First-principles data

compound & space group & system & method & remark & result & lab value \\
\hline
hexagonal LuReC$_{2}$(10$\bar{1}$1) & P6$_{3}$/mmc, hexagonal & - & r2SCAN & - & work function 2.95 eV & - \\
orthorhombic GaTeI & Pnnm, orthorhombic & antimony at the tellurium position ($\mathrm{Sb_{Te}}$) & the study of a defect (r²SCAN+rVV10, against HSE06's band edges, with one trapped carrier's self-interaction removed) & - & formation energy of the defect with the Fermi level at mid-gap, under growth conditions that favour it 0.41 eV & - \\
triclinic Ba$_{23}$Sr$_{6}$CuO$_{30}$ & P1, triclinic & - & PBE0 & - & V/N 20.2 Å³/atom & - \\
orthorhombic LaInSeS$_{2}$(121) & Pnma, orthorhombic & - & r²SCAN+rVV10 & - & valence band maximum below the vacuum level 6.00 eV & - \\
CuAlP2Se6 & R3 & - & HSE06 & - & calculated smallest direct gap 2.36 eV & - \\
orthorhombic NaOH·H$_{2}$O & Pbca, orthorhombic & scheme: MBD-FI, parts: layers & HSE06 without dispersion (on r²SCAN+rVV10's structures) & - & exfoliation energy (HSE06, no vdW correction) 7.4 meV/Å² & - \\
tetragonal Ca$_{4}$YNi$_{8}$Si$_{2}$(100) & I4$_{1}$/a, tetragonal & - & RPBE & on the CaNi side of (100), next to Ca, Ni and Y & DFT-RPBE N$_{2}$ dissociation barrier relative to the adsorbed molecule 0.77 eV; DFT-RPBE transition state energy for dissociative chemisorption of N$_{2}$ -0.04 eV & - \\
orthorhombic Rb$_{2}$PbBr$_{4}$ & Pbca, orthorhombic & - & r²SCAN+rVV10 & - & magnetic moment per atom 0.00 Bohr magnetons per atom & - \\
GaAlN2 & P3m1 & - & r2SCAN & - & calculated smallest direct gap 3.39 eV & - \\
orthorhombic PbIn$_{2}$O$_{5}$(100) & Cmcm, orthorhombic & - & r2SCAN & - & specific surface energy 0.81 J/m² & - \\
monoclinic Rh$_{2}$Te$_{2}$O$_{6}$(TeO$_{3}$) & Cc, monoclinic & - & HSE06 & - & calculated smallest direct gap 2.45 eV & - \\
tetragonal Fe$_{4}$Ni$_{5}$Al$_{10}$(101) & I4/m, tetragonal & - & r2SCAN & - & specific surface energy 2.07 J/m² & - \\
rhombohedral CaMgSe$_{2}$ & R$\bar{3}$m, rhombohedral & - & r2SCAN & - & calculated bandgap energy 2.90 eV & - \\
monoclinic Ti$_{3}$O$_{5}$ (trititanium pentoxide) & C2/m, monoclinic & - & r²SCAN+U & - & calculated bandgap energy 0.55 eV & band gap = 0.14 eV \\
tetragonal Bi$_{2}$Ti$_{5}$O$_{4}$ & I4/mmm, tetragonal & - & r2SCAN & - & V/N 16.3 Å³/atom & - \\
double perovskite Sr$_{2}$ScNbO$_{6}$ & P2$_{1}$/c, monoclinic & - & r2SCAN & - & density ρ 5.19 g cm⁻³; E$_{hull}$ (compound itself excluded from the hull) -65 meV per atom; cohesive energy 6.52 eV per atom & - \\
rhombohedral Zn$_{5}$InTe$_{6}$ & R3m, rhombohedral & hydrogen at an interstitial site ($\mathrm{H_{i}}$) & r2SCAN & - & E$_{b}$ of one added H atom -0.74 eV; volume change on inserting one H atom 11.0 Å^3 & - \\
trigonal GeI$_{2}$ (germanium diiodide) & P$\bar{3}$m1, trigonal & - & r²SCAN+rVV10 & - & V/N 35.6 Å³/atom & GeI2 (P-6m2): volume = 32.94 Å³/atom (diffraction) \\
monoclinic Lu$_{5}$Y$_{6}$AgO$_{18}$ & Cm, monoclinic & - & r2SCAN & - & V/N 14.3 Å³/atom & - \\
orthorhombic ReRh & Pmma, orthorhombic & - & r2SCAN & - & bulk resistivity at room temperature 9.0 μΩ cm & - \\
monoclinic La$_{4}$Si$_{2}$O$_{8}$NF(010) & P2$_{1}$, monoclinic & - & r2SCAN & perhaps lowered by a distortion & specific surface energy 1.00 J/m² & - \\
Sc7Hg2B12 & P-3m1 & - & r2SCAN & - & magnetic moment per atom 0.00 Bohr magnetons per atom & - \\
α-VTeO$_{4}$ & - & - & r²SCAN+D4 & - & calculated bandgap energy 1.54 eV & - \\
Ca6Zr7Tc(BO3)14 & R-3 & - & r2SCAN & the magnetic order is undecided & maximum local moment m$_{max}$ 3.65 μ_B & - \\